Task: estimate the r2SCAN result for Li1 Na1 S3 Sn1 in No. 9.
Answer: average volume per atom 24 Å³ per atom

Task: estimate the r²SCAN+rVV10 result for Mn3 O6 Rb1 in No. 15.
Answer: average volume per atom 14 Å³ per atom

Task: estimate the r²SCAN+U result for Al1 Co1 Fe1 O4 in No. 74.
Answer: average volume per atom 10 Å³ per atom

When Hg3 Te4 Tl2 (C2/c) is measured, the volume is 31.42 Å³/atom (293 K, diffraction).
Task: estimate the r²SCAN+rVV10 result for Hg3 Te4 Tl2 in No. 134.
Answer: average volume per atom 33 Å³ per atom

Q: What does HSE06 give for C2 Li2 Mg1 O6 in No. 12?
A: The average volume per atom is 10 Å³ per atom.

Task: estimate the r2SCAN result for Rh4AgZn5 in P4/m.
Answer: average volume per atom 14 Å³ per atom

In the lab, ZnH4C4O4 (C2) shows a volume of 10.35 Å³/atom (293 K, diffraction).
Task: estimate the PBE result for ZnH4C4O4 in No. 5.
Answer: average volume per atom 11 Å³ per atom

Q: What does r2SCAN give for Cl5 Cs2 Ni1 in No. 123?
A: The average volume per atom is 33 Å³ per atom.